Simulation summary

LDA (VWN) gives bcc molybdenum (+0.5% uniaxial strain along [110]) an average DOS within approximately ±0.2 eV of the Fermi level of 0.636 states/eV per atom, an average band velocity magnitude at EF of 7.859 10⁵ m/s, a polarization-averaged intraband plasma energy of 8.646 eV and a ⟨ρλ⟩ (orientational average) of 6.026 10⁻¹⁶ Ω m². In experiments on Mo (Im-3m), the product of resistivity and mean free path is 6.2 10⁻¹⁶ Ω m² (film, 295 K, by Fuchs' model, Fuchs-Sondheimer fit of resistivity against thickness). In experiments on unstrained Mo (Im-3m), the plasma energy is 7.46 eV (by Drude fit to optical constants).
PBEsol gives CsCoS2 in Immm (-1.2% uniaxial strain along [001]) a volume per atom of 26 Å³/atom.
r2SCAN+SOC predicts that ZnHg3PbTe5 in #160 has a volume per atom of 36 Å³/atom.
r2SCAN gives Cr2MoSi in Ama2 a formation enthalpy of -0.2 eV atom⁻¹.
B3PW91 gives ScSbV2O8 in P2 a calculated bandgap energy of 4.0 eV.
PBEsol predicts that Ru3MoTi4 in #123 has a volume per atom of 14 Å³/atom.
optB88-vdW predicts that TiNBr in R-3m (-2% uniaxial strain along [11-20]) has an energy relative to the unstrained structure of 2.803 meV per atom and a uniaxial stress (tension positive) of -2.787 GPa.
HSE06 gives ZrYF6 in #225 a softest optical mode frequency at q = 0 (negative if unstable) of 61.55 cm^-1.
HSE06 gives Nb3Se in #223 an average DOS within approximately ±0.2 eV of the Fermi level of 0.498 states/eV per atom.
r2SCAN predicts that TlInCl2F4 in C2/m has a volume per atom of 18 Å³/atom.
EAM (force field) gives L12 Au3Pt in #221 a volume per atom of 16 Å³/atom.
LDA gives ordered Cs0.5K0.5Li2As0.5P0.5 in #25 a softest optical mode frequency at q = 0 (negative if unstable) of 55.26 cm^-1.
r2SCAN gives L12 MnNi3 in Pm-3m (+2% uniaxial strain along [110]) (remark: without LO-TO splitting) a highest phonon wavenumber at q = 0 (without LO–TO splitting) of 296 cm^-1.
PBEsol predicts that BaInO6I in P312 has a softest optical mode frequency at q = 0 (negative if unstable) of 92.51 cm^-1, an orientationally averaged electronic relative permittivity εr,∞ of 3.500, a directionally averaged long-wavelength refractive index of 1.871 and an optical anisotropy Δn (ne − no) of -0.135.
PBEsol+SOC predicts that Rh3ZrB in #221 has a calculated bandgap energy of 0.0 eV.
HSE06 predicts that ZnAg2GeS3Te in #8 (on the lattice of Ag2ZnSnS3Te) has a calculated bandgap energy of 1.0 eV.
PET-MAD-S 1.6 (machine-learned potential) predicts that Al2Ga2N3P in #35 (+1.5% biaxial strain in the (001) plane) has a volume per atom of 13 Å³/atom.
PBEsol predicts that WV6O12 in #148 (on the lattice of In6WO12) has a magnetization M of 0.6 μ_B/atom.
r2SCAN+D3(BJ)-ATM gives Rh2Cu3 in I4/mmm (at 4 GPa) (remark: doubtful) a magnetization M of 0.3 μ_B/atom.
LDA predicts that LuScAu2O6 in P2/m (+4.5% biaxial strain in the (100) plane) has an energy relative to the unstrained structure of 53.51 meV per atom and a mean in-plane stress σ∥ (positive = tensile) of 14.11 GPa.
r2SCAN+D3(BJ) gives Hf3Te2 in I4/mmm (+3% uniaxial strain along [100]) (remark: without LO-TO splitting) a highest phonon wavenumber at q = 0 (without LO–TO splitting) of 177 cm^-1.
LDA gives Al2O3 (alumina) in #160 a volume per atom of 9 Å³/atom. Experiment gives Al2O3 (R-3c) a volume of 8.47 Å³/atom (300 K, diffraction).
optB86b-vdW gives BiInOTe in #67 (at 1.5 GPa) an average DOS within approximately ±0.2 eV of the Fermi level of 0.440 states/eV per atom.
DD-r2SCANH gives ZnHfN2 in I-42d a calculated bandgap energy of 3.5 eV.
LDA predicts that SrNaP in #189 has a formation enthalpy of -0.9 eV atom⁻¹.
PET-MAD-S 1.6 (machine-learned potential) predicts that ordered RbCuSe0.5Te0.5 in #187 has a B0 of 34 GPa.
HSE06 gives AlAs in P42/mnm (remark: doubtful: it includes the strain energy of another functional's geometry) a formation enthalpy of -0.6 eV atom⁻¹. When AlAs (F-43m) is measured, the formation enthalpy is -29 kcal/mol, or -0.629 eV/atom.
optB86b-vdW gives RhNiMgIn in Pmmm a volume per atom of 15 Å³/atom.
rigid-ion Morse (force field) gives MnSnO3 in R-3 (on the lattice of MgSnO3) a softest optical mode frequency at q = 0 (negative if unstable) of 169.2 cm^-1.
HSE06 gives CdHgZn2Te4 in Cm (+1% uniaxial strain along [100]) a calculated bandgap energy of 1.2 eV.
PBEsol predicts that PtSrH4 in #71 has a volume per atom of 12 Å³/atom.
r2SCAN gives wurtzite-stannite Cu2MgSiSe4 (+6.75% shear strain between [010] and [100]) (remark: doubtful) an orientationally averaged electronic relative permittivity εr,∞ of 7.098 and a directionally averaged long-wavelength refractive index of 2.664.